Q: What does r²SCAN give for Mg3Ru2 [P4132, no. 213]?
A: The bulk modulus B0 is 116 GPa.

Task: estimate the HSE result for Sr2ScRuO6 [C2/m].
Answer: calculated Eg 2.0 eV

Task: estimate the PET-OMat corrected by r2SCAN result for HfVF6 [Fm-3m].
Answer: max(αa, αb, αc) − min(αa, αb, αc) for 300–800 K (MD, DFT-corrected potential) 0.0 ppm/°C

Q: What does r²SCAN give for GeHf3N [Cmcm, no. 63]?
A: The crystallographic density Dx is 12.82 g cm⁻³, the signed distance to the hull of all other phases (positive above) is -19 meV/atom, the atomization energy per atom is 6.77 eV atom⁻¹ and the density of states at the Fermi level is 0.40 per eV per atom.

Q: What does r²SCAN give for C2O6Rb2Sr [R-3m, no. 166]?
A: The average volume per atom is 16 A^3/atom.

Q: What does HSE give for Na2O7Si2Zn2 [Ama2, no. 40]?
A: The calculated Eg is 5.3 eV.

Q: What does r²SCAN give for the (21-30) surface of YPd2B [P6222]?
A: The surface energy γ is 1.8 J/m2.

Q: What does GW (G0W0 from r2SCAN) give for As2HgO6 [P-31m, no. 162]?
A: The calculated Eg is 3.1 eV.

Q: What does r²SCAN give for Ge3Ti4V [I4/mcm, no. 140]?
A: The largest atom-resolved magnetic moment is 0.90 Bohr magnetons, the saturation magnetisation μ_0M_s is 0.00 T, the absolute value of the spin polarization at EF is 0.00 % and the energetic preference for ferromagnetism over the lowest-lying alternative ordering is -27 meV per magnetic atom.

Task: estimate the r²SCAN result for Ga2Ir [Cmcm, no. 63].
Answer: average volume per atom 15 A^3/atom
When Ga2Ir (Cmcm) is measured, the volume is 15.32 Å³/atom (diffraction).

Q: What does HSE give for ordered Mg0.25Zn0.75O [Pm-3m, no. 221]?
A: The calculated Eg is 3.0 eV.
Measurements on Mg0.25Zn0.75O (alloy, P63mc) find a band gap of 3.83 eV (film, optical absorption).

Q: What does r²SCAN give for AgCdF3 [R3c, no. 161]?
A: The G is 13 GPa and the Young's modulus (Y) is 37 GPa.

Q: What does r²SCAN give for the IrNbO6Sr2(001) surface [C2/m, no. 12]?
A: The surface energy γ is 1.6 J/m2.

Q: What does HSE give for cubic perovskite lead(II) zirconate?
A: The calculated direct gap Eg^dir is 3.48 eV.

Task: estimate the HSE result for CoCu2O4 [C2/m, no. 12].
Answer: calculated Eg 0.0 eV

Task: estimate the r²SCAN result for Mg2N3Nb [P21/c, no. 14].
Answer: net magnetization 0.0 μ_B/atom

Q: What does diffusion Monte Carlo on cohesion (with LDA's fixed nodes) give for Sr2BN2Cl [Pnma]?
A: The cohesive energy E_coh from diffusion quantum Monte Carlo is 5.14 eV atom⁻¹.

Q: What does r²SCAN give for the Al5Mn4(11-3) surface [C2/m, no. 12]?
A: The surface energy γ is 1.4 J/m2.

Q: What does HSE give for ordered K0.25Na0.75AlSiO4 [P63, no. 173]?
A: The calculated Eg is 6.5 eV.

Q: What does r²SCAN give for the (100) surface of ReCo2 [Fd-3m]?
A: The vacuum work function is 4.3 eV.

Task: estimate the HSE result for N4SrTa2 [Cmcm, no. 63].
Answer: calculated Eg 1.1 eV

Q: What does HSE give for gamma-calcium orthosilicate [Pnma, no. 62]?
A: The calculated Eg is 5.9 eV.

Q: What does r²SCAN give for Mo2O6Sc [P42/mnm, no. 136]?
A: The calculated Eg is 0.0 eV.

Q: What does r2SCAN+rVV10 give for the beta-anhydrous magnesium sulfate(011) surface?
A: The surface energy γ is 0.8 J/m2.

Task: estimate the a photovoltaic cell's simulation (drift-diffusion, with HSE06's gap and AMSET on r2SCAN's bands) result for As2Se2Te [C2/m, no. 12].
Answer: optical-to-electrical conversion efficiency under 638 nm laser irradiation 22.1 %, FF (laser, λ = 638 nm) 75 %, short-circuit current per unit incident power under 638 nm laser illumination 514 mA/W and open-circuit voltage (VOC) at a laser wavelength of 638 nm 0.57 V

Q: What does r2SCAN+rVV10 give for the CF5NS2(03-1) surface [P-1, no. 2]?
A: The surface energy γ is 0.1 J/m2.

Q: What does r²SCAN give for alpha-bismuth sesquioxide?
A: The crystallographic density Dx is 9.27 g cm⁻³, the signed distance to the hull of all other phases (positive above) is -44 meV/atom and the atomization energy per atom is 3.90 eV atom⁻¹.
Experimentally, Bi2O3 (P21/c) has a density of 9.371 g/cm³ (α (bismite), X-ray) and a cohesive energy of 1735.6 kJ/mol, or 3.5977 eV per atom (298.15 K, enthalpy of atomisation at 298 K).

Task: estimate the r²SCAN result for B2CeFe3 [Cmmm, no. 65].
Answer: crystallographic density Dx 7.90 g cm⁻³, signed distance to the hull of all other phases (positive above) 100 meV/atom, atomization energy per atom 5.24 eV atom⁻¹ and density of states at the Fermi level 0.60 per eV per atom

Task: estimate the GGA-PBEsol result for KCo2Se2 [I4/mmm].
Answer: average volume per atom 19 A^3/atom

Q: What does r2SCAN+rVV10 give for Al2CTe [I-42d, no. 122]?
A: The net magnetization is 0.0 μ_B/atom.

Q: What does PBEsol+DMFT at 600 K with a fixed double counting give for FeMn [Pmma, no. 51]?
A: The minimum of the magnetic-ion character at the VBM and at the CBM (DMFT, 0 if gapless or if the gap is set by a wide band) is 0.00 % and the site-averaged persistent magnetic moment μ_Mn in DMFT is 3.22 Bohr magnetons.

Task: estimate the HSE result for CaO6TeTi [P312, no. 149].
Answer: calculated Eg 4.3 eV